Computed values

Compound & Symmetry & System & Theory & Remark & Calculated energy band gap [eV] & lab value \\
\hline
Ag2ZnSiS2Se2 & C2 & - & mBJ & - & 1.9 & - \\
chalcopyrite BeGeAs2 & - & - & r2SCAN0 & - & 2.1 & - \\
CuIrWMo & F222 & - & HSE06 hybrid DFT & - & 0.0 & - \\
Co2CaSi2 & I4/mmm & +2% [110] uniaxial strain & HSE06 hybrid DFT & - & 0.0 & - \\
Al2GaAs3 & I-4m2 & (110) in-plane biaxial strain of +1.2% & HSE12 & - & 2.2 & - \\
Cr2MoVN4 & P3m1 & +2.4% biaxial strain in the (0001) plane & HSE06 hybrid DFT & - & 0.0 & - \\
V2O5 & P-1 & - & optB88-vdW & - & 1.7 & V2O5 (Pmmn): band gap = 2.3 eV \\
WPt2Cu & Cmmm & - & HISS & - & 0.0 & - \\
AgPN2 & I-42d & at 8 GPa & ωB97X & - & 8.7 & - \\
Cr3Si-type Nb3Si & - & - & mBEEF & - & 0.0 & band gap = 0 eV (a metal, no gap) \\
Sc2GeSe & R-3m & +3.38% shear deformation between [0001] and [1-100] & r2SCAN+D3(BJ)+SOC & - & 0.0 & - \\
VZn2AcN4 & I-42m & +2% [001] uniaxial strain & HSE06 hybrid DFT & - & 2.3 & - \\
Cd3S2Te & Imm2 & - & DFT (PBEsol) & - & 0.5 & - \\
SbSeCl & P3m1 & - & MGGAC & - & 1.4 & - \\
Rb2Na2SeTe & P4mm & - & TASK & - & 4.5 & - \\
ZnTi & P4/nmm & with the lattice vectors of TiAg & HISS & - & 0.0 & - \\
Pb2Cd3MgO8 & R-3m & with the lattice vectors of MgCd3Sn2O8 & mBJ & - & 1.1 & - \\
bromellite (BeO) & - & - & DD-r2SCANH & - & 11.5 & band gap = 10.6 eV (wurtzite) \\
Ru2AuAl3 & P4/mmm & - & HSE06 hybrid DFT & - & 0.0 & - \\
CuLiS & Cmcm & - & HSE06 hybrid DFT & - & 2.0 & CuLiS (phase not stated): optical gap = 2.5 eV (forbidden direct transition assumed, sputtered film, optical transmission and reflection) \\
Ge2STe3 & Cm & (001) in-plane biaxial strain of +1.6% & HISS & doubtful: a label or description may not fit the structure that was computed & 1.0 & - \\
Al3CoTi2 & P4/mmm & - & HSE06 hybrid DFT & - & 0.0 & - \\
YSeO3F & P21/m & - & r2SCAN+rVV10 & - & 4.2 & - \\
Sn2BaTe3 & C2/c & - & TPSS & - & 0.9 & - \\
Al2GaIn5O12 & P1 & (100) in-plane biaxial strain of +3% & HSE06 hybrid DFT & - & 3.1 & - \\
NbLaBa2O6 & C2/m & under uniaxial strain of +2% in the [100] direction, other dimensions fixed & DFT (PBEsol) & - & 3.1 & - \\
Fr2CdTe2 & Ibam & - & HSE06 hybrid DFT & - & 2.4 & - \\
AlZnMg4 & I422 & - & HSE06 hybrid DFT & - & 0.0 & - \\
Ag3Rb3Sb2 & R-3m & - & HSE06 hybrid DFT & - & 1.8 & - \\
V2Mg2O7 & P-1 & -3% equibiaxial strain in (010), other strain components zero & r2SCAN meta-GGA & - & 3.0 & - \\
Mg6TeS5 & Cm & - & HSE06+D3(BJ) & - & 3.4 & - \\
Al4InAs4Sb & I-4m2 & with the lattice vectors of GaAl4As4Sb & HISS & - & 2.0 & - \\